B2 MoW (Pm3̄m, no. 221) by PBE -> electronic DOS in a window of about ±0.2 eV centered on the Fermi energy 0.548 states/eV per atom, ⟨v_F⟩ 6.086 10⁵ m/s
NaMgSb (P4/nmm), on the lattice of NaMgBi by r2SCAN -> mean nearest-neighbor separation 3.035 Å, Sb-site bond length averaged over the 9 nearest neighbours 3.219 Å
CoIrRuSi₆ (I4mm, no. 107) by MACE-MPA-0 (machine-learned potential) -> lowest zone-center optical phonon frequency (negative if imaginary) 96.42 cm-1
ReSe₄Zr (P6̄m2, no. 187) by LDA -> electronic DOS in a window of about ±0.2 eV centered on the Fermi energy 0.616 states/eV per atom
AlPSZn (R3m, no. 160), cell parameters taken from ZnGaPS by LDA -> calculated direct gap E_g,dir 1.929 eV
Co₂FeMn (Imm2, no. 44), -2.4% (001) biaxial strain by PET-OMat-S (machine-learned potential) -> E_strain 15.07 meV atom⁻¹, mean in-plane stress σ_∥ (positive = tensile) -9.162 GPa
gamma-N₄Si₃ by GFN1-xTB (tight binding) -> effective mass of electrons 1.06 mₑ [experimental value: N4Si3 (amorphous): electron mass = 0.5 m_e (film, approximate value)]
Cd₂MnRh (Fm3̄m, no. 225), under 1.5 GPa pressure by SevenNet-0 (machine-learned potential) -> average volume per atom 17.1 Å3/atom
CoNiGe4 (R-3m), +1% uniaxial strain along [0001] by PW91 -> electronic DOS in a window of about ±0.2 eV centered on the Fermi energy 0.338 states/eV per atom
S₂Zr (P2₁/c, no. 14), ε_[001] = +0.75%, uniaxial by GFN1-xTB (tight binding) -> orientationally averaged effective hole mass (harmonic average) 0.728 mₑ, E_strain 0.165 meV atom⁻¹, axial stress under uniaxial loading (tensile positive) 0.353 GPa
CuO₆Sr₂W (I4/m, no. 87), ε_[100] = -1.5%, uniaxial by PBE -> unit-cell edge length c 8.778 Å, crystal density 6.718 g/cc, mean nearest-neighbor separation 2.083 Å, shortest Cu nearest-neighbour distance 1.971 Å, largest Cu–ligand distance in the first coordination shell 1.979 Å, average transverse strain 0.613 % [experimental value: unstrained CuO6Sr2W (I4/m): a = 5.429, c = 8.415 Å (diffraction)]
AsGaInSb (Pmm2, no. 25), ε_[010] = -0.75%, uniaxial by PET-OMat-S (machine-learned potential) -> average volume per atom 29.8 Å3/atom
GeO₄Si (P6₃, no. 173), -1% (0001) biaxial strain by HSE06@PBE -> calculated direct gap E_g,dir 6.239 eV
GeBiSbTe4 (C2/m), +1% biaxial strain in the (001) plane by PBE -> E_strain 1.302 meV atom⁻¹, mean in-plane stress σ_∥ (positive = tensile) 0.680 GPa
AsCo (Cmc2₁, no. 36) by vdW-DF2 -> electronic DOS in a window of about ±0.4 eV centered on the Fermi energy 0.909 states/eV per atom
CoPd2NiGe4 (Pm), -1.5% biaxial strain in the (001) plane, other dimensions held by PBEsol -> calculated E_gap 0.00 eV